Computed values

Q: What does r²SCAN+U give for Fr2MnV2O6Br2 (space group Cmm2)?
A: The energy of formation is -2.20 eV per atom.

Task: estimate the r²SCAN result for Li3RhO3 (space group R-3).
Answer: energy of formation -1.63 eV per atom

Task: estimate the r²SCAN result for CeTmS3 (space group P21/m).
Answer: energy of formation -2.42 eV per atom

Q: What does r²SCAN give for Ru (space group Fm-3m)?
A: The energy of formation is 0.12 eV per atom.

Task: estimate the r²SCAN result for La3Mg2Sn4 (space group C2/m).
Answer: energy of formation -0.73 eV per atom

Task: estimate the r²SCAN+rVV10 result for YPuNBr3 (space group C2/m).
Answer: energy of formation -2.00 eV per atom

Task: estimate the r²SCAN result for Th4Pt3Au (space group Imm2).
Answer: energy of formation -1.15 eV per atom

Task: estimate the r²SCAN+rVV10 result for Y5Sb3 (space group Pnma).
Answer: energy of formation -1.10 eV per atom
In experiments on Y5Sb3 (P63/mcm), the formation enthalpy is -888.4 kJ/mol (powder, high-temperature direct synthesis calorimetry).

Task: estimate the r²SCAN+U+rVV10 result for Rb3NaFe2Cl8 (space group C2/m).
Answer: energy of formation -1.77 eV per atom

Task: estimate the r²SCAN result for ZrTa2P (space group Cmcm).
Answer: energy of formation -0.82 eV per atom

Task: estimate the r²SCAN+rVV10 result for MnZrSe4 (space group P2/m).
Answer: energy of formation -1.06 eV per atom

Q: What does r²SCAN+U give for BaTi4O6 (space group Pmm2)?
A: The energy of formation is -2.93 eV per atom.

Task: estimate the r²SCAN result for Hf2RuSi2 (space group Immm).
Answer: energy of formation -0.90 eV per atom

Task: estimate the r²SCAN result for Rb4P2O7 (space group P63/mmc).
Answer: energy of formation -2.41 eV per atom

Q: What does r²SCAN+rVV10 give for C32H30O8S2 (space group P-1)?
A: The energy of formation is -0.27 eV per atom.

Q: What does r²SCAN give for Ta2VMn (space group P4/mmm)?
A: The energy of formation is -0.06 eV per atom.